DFT results

Formula  Symmetry  Case  Functional  Remark  Result  expt.
ZnCaSi$_2$As$_4$  No. 82  -  hybrid DFT (HSE06)  -  net magnetic moment μ 0.0 μB/atom  -
ZnCr2Te4  Fd-3m  (111) surface  DFT (r2SCAN)  -  work function 4.7 eV  -
β-GeS$_2$  -  -  r2SCAN+rVV10  -  modulus of elasticity in shear 11 GPa; Young's modulus of elasticity 27 GPa  GeS2 (amorphous): shear modulus = 8.9 GPa, Young's modulus = 20 GPa
GaY$_4$N$_3$  No. 194  -  DFT (r2SCAN)  -  mean atomic volume 17 Å3/atom  -
WTa  No. 227  gap: HSE06, wavelength: 193, period: 100, width: 30, height: 150  Meep, on r2SCAN  -  WGP extinction ratio at 193 nm 22.7 dB; wire-grid transmission for the passed polarisation at 193 nm 47 %  -
Ag$_3$AsSe$_4$  No. 31  -  hybrid DFT (HSE06)  -  computed direct band gap 0.97 eV  -
C2Cl4F2  C2/m  -  r2SCAN+D4  -  E$_f$ -0.8 eV atom⁻¹  -
diaspore-type ScO$_2$H  -  temperature: 300, bands: hse06, doping: 19  Boltzmann transport at a constant relaxation time (r2SCAN's bands fitted to HSE06's, with spin-orbit coupling)  -  thermoelectric power from the band structure alone for 10¹⁹ holes/cm³ at 300 K 410 μV/K; conductivity mass of holes (p = 10¹⁹ cm⁻³, T = 300 K) 2.25 m_0; N$_v$*K* (p-type, 10¹⁹ cm⁻³, 300 K) 1.1; (S²σ)_max for hole doping (CRTA, τ = 10 fs, T = 300 K) 6.5 μW/(cm K²); p-type PF_max (best axis, 300 K, τ = 10 fs) 8.5 μW/(cm K²); p-type power factor anisotropy at 300 K (best-axis peak over worst-axis value at the same doping) 2.1  -
NiV  No. 123  (001) surface plane, spin polarization neglected  DFT (r2SCAN)  -  E$_{surf}$ 3.0 J/m2  -
Sn$_5$In$_2$Ir$_5$  No. 107  -  linear response in r2SCAN  -  electron-phonon coupling constant 0.44  -
V$_2$Mg$_3$O$_8$  No. 64  -  r2SCAN0  -  E$_f$ -2.9 eV atom⁻¹  -
Na4PbBi3  Pmma  (111) surface  r2SCAN+rVV10  perhaps lowered by a distortion  E$_{surf}$ 0.4 J/m2  -
Ge2TeSe  R3m  temperature: 300  r2SCAN+rVV10  -  κ$_L$,c(300 K) from DFT (r2SCAN) + phonon BTE 1.37 W m-1 K-1  Ge2TeSe (alloy, R3m): thermal conductivity = 1 W/(m K) (300 K, less the electrons' part)
Al$_2$Si$_2$O$_7$  No. 14  -  DFT (r2SCAN)  -  aa component of the lattice thermal conductivity tensor at 300 K (BTE with r2SCAN force constants) 19.31 W m-1 K-1; lattice thermal cond. κ$_{latt}$ ∥ b (T = 300 K, r2SCAN, Boltzmann eq.) 18.84 W m-1 K-1; κ$_L$,c(300 K) from DFT (r2SCAN) + phonon BTE 17.81 W m-1 K-1; phonon mean free path at 50% cumulative lattice thermal conductivity at 300 K (BTE, r2SCAN) 112.7 nm; average LTC at 300 K excluding isotope scattering, from r2SCAN Boltzmann transport calculations 19.02 W m-1 K-1; four-phonon contribution to the total scattering rate of heat-carrying phonons at 300 K (BTE, r2SCAN) 7.2 %  -
FeNi$_2$SbO$_6$  No. 146  -  r2SCAN+U  -  mean atomic volume 10 Å3/atom  -
ZnGeAsP  No. 24  -  DFT (r2SCAN)  -  r2SCAN-BTE phonon thermal conductivity at 300 K, maximised over all directions 23.13 W m-1 K-1  -
MgBeSn2As4  I-4  -  strained cells' levels (r2SCAN, without spin-orbit coupling)  -  conduction-band deformation potential 2.8 eV  -
zircon VGdO$_4$  -  -  r2SCAN+U, with HSE06's ε∞  -  top of the phonon spectrum at Γ with the LO–TO correction applied 969 1/cm; maximum principal refractive index n$_{max}$ 2.08  -
ZnNa$_2$GeO$_4$  No. 7  -  hybrid DFT (HSE06)  -  E$_f$ -1.8 eV atom⁻¹  -
PbDy2Te4  P2/m  (001) surface  DFT (r2SCAN)  -  E$_{surf}$ 0.2 J/m2  -
Cu2ZnSiTe2Se2  C2  -  Boltzmann equation in r2SCAN  -  off-diagonal fraction κ$_{OD}$/κ$_L$ at 300 K (BTE, r2SCAN) 1.44 %; κ$_L$ anisotropy (max/min) at 300 K from the r²SCAN phonon BTE 1.16; lattice contribution to the thermal conductivity along the least conducting axis at 300 K, calculated by solving the BTE with the r²SCAN functional 5.20 W m-1 K-1; mean relative spectral width of the phonon modes at 300 K from Boltzmann transport theory at the r²SCAN level 1.66 %; directionally averaged lattice thermal conductivity κ$_L$ at 300 K from the r2SCAN phonon BTE 5.73 W m-1 K-1; mean phonon thermal conductivity κ$_{ph}$ at 300 K and 20 nm grain size calculated with the r2SCAN functional 1.44 W m-1 K-1  -
Cu$_2$BaO$_3$  No. 65  -  Boltzmann equation in r2SCAN+U  -  κ$_C$/(κ$_P$ + κ$_C$) at T = 300 K (r2SCAN+U phonon BTE) 3.56 %; r2SCAN+U average phonon linewidth-to-frequency ratio at 300 K 2.5 %  -
SnZrO$_4$  No. 65  -  ensemble Monte Carlo (on r2SCAN's valleys corrected by HSE06)  -  v$_{drift}$ (electrons, F = 100 kV/cm) 1.07 10⁷ cm/s  -
thortveitite-type Sc$_2$Si$_2$O$_7$  -  -  r2SCAN+rVV10  -  E$_f$ -3.5 eV atom⁻¹  -
Al$_2$Mg$_2$Se$_4$S  No. 164  -  an optimally tuned hybrid (PBE-based, with a spin-orbit correction)  -  excess of the minimum direct energy gap over E$_g$ as predicted by the optimally tuned hybrid 0.00 eV  -
CrRb$_2$O$_3$  No. 15  -  Boltzmann equation in the hybrid HSE06  without scattering by spins  ratio of κ$_L$ along the most conductive direction to that along the least conductive at 300 K (Boltzmann transport, HSE06) 2.77; phonon thermal conductivity κ$_{ph}$ in the direction where it is lowest, from the Boltzmann equation with HSE06 at 300 K 0.68 W m-1 K-1; directionally averaged HSE06 κ$_L$ at 300 K 1.12 W m-1 K-1  -
Cu2GeTe2Se  Cc  -  DFT (r2SCAN)  -  E$_f$ -0.2 eV atom⁻¹  -
NbCrO$_4$  No. 12  temperature: 300  hybrid DFT (HSE06)  without scattering by spins  highest principal lattice thermal conductivity at 300 K from the Peierls–Boltzmann equation with the HSE06 hybrid functional 21.23 W m-1 K-1; average lattice thermal conductivity without isotope scattering at 300 K from the Boltzmann transport equation using HSE06 16.10 W m-1 K-1; lattice thermal conductivity κ$_a$ at 300 K (Boltzmann transport, HSE06 hybrid functional) 13.42 W m-1 K-1; lattice thermal conductivity along the b axis at 300 K from the Boltzmann transport equation with HSE06 21.23 W m-1 K-1; κ$_L$,c (300 K, BTE, HSE06) 13.30 W m-1 K-1  -
kesterite-type ZnCu$_2$SiTe$_4$  -  temperature: 300  DFT (r2SCAN)  -  r2SCAN-BTE phonon thermal conductivity at 300 K, maximised over all directions 7.78 W m-1 K-1; average LTC at 300 K excluding isotope scattering, from r2SCAN Boltzmann transport calculations 7.94 W m-1 K-1; four-phonon contribution to the total scattering rate of heat-carrying phonons at 300 K (BTE, r2SCAN) 14.0 %; phonon mean free path at 50% cumulative lattice thermal conductivity at 300 K (BTE, r2SCAN) 127.9 nm; aa component of the lattice thermal conductivity tensor at 300 K (BTE with r2SCAN force constants) 7.78 W m-1 K-1; lattice thermal cond. κ$_{latt}$ ∥ b (T = 300 K, r2SCAN, Boltzmann eq.) 7.78 W m-1 K-1  -
Ga$_2$Ni$_2$Y  No. 139  -  r2SCAN+rVV10  -  E$_f$ -0.6 eV atom⁻¹  -
Ti5Sn2  R-3m  no spin  DFT (r2SCAN)  -  mean atomic volume 18 Å3/atom  -
ZnCd$_3$Sc$_4$  No. 123  -  DFT (r2SCAN)  -  density ρ 5.76 g/cc; energy relative to the most stable decomposition products 4 meV per atom; electronic DOS g(E$_F$) 0.79 per eV per atom  -